First-principles data

1. La2Sn2O5Se2 [I4/mmm]: OFR2 volume 18.3 Å³/atom
2. BaLiZnAl [R3m]: DFT-PBEsol volume 25.3 Å³/atom
3. Ru2Hf2C3 [C2/m, No. 12], +1.5% uniaxial strain along [001]: SevenNet-l3i5 (machine-learned potential) volume 12.6 Å³/atom
4. MnFeSe2 [P-4m2, No. 115], +3% uniaxial strain along [001]: rev-vdW-DF2 volume 18.5 Å³/atom
5. delafossite ScCuO2 [R-3m], +3% biaxial strain in the (11-20) plane: DFT-PBEsol volume 13.1 Å³/atom; vs experimental value: unstrained ScCuO2 (R-3m): volume 12.75 Å³/atom (diffraction)
6. TiNb2WCo2 [I4mm]: DFT-PBEsol volume 14.4 Å³/atom
7. Ru2RhCo4Ni [P4/mmm, No. 123]: rVV10 (remark: doubtful) volume 12.2 Å³/atom
8. Hf9Ni11 [I4/m, No. 87], at 2 GPa: DFT-HSE06 volume 15.3 Å³/atom
9. Pt2Ni3CuAl6 [Amm2, No. 38]: DFT-r2SCAN volume 12.8 Å³/atom
10. MnB [Cmcm], -0.8% biaxial strain in the (010) plane: PET-OMat-S (machine-learned potential) volume 8.2 Å³/atom; vs experimental value: unstrained MnB (Pnma): volume 8.59 Å³/atom (300 K, diffraction)
11. Co4Cu5Ni [P2/m, No. 10], +1.6% uniaxial strain along [100]: DFT-PBEsol volume 11.0 Å³/atom
12. TiNi2Al [Fm-3m]: GAM volume 12.8 Å³/atom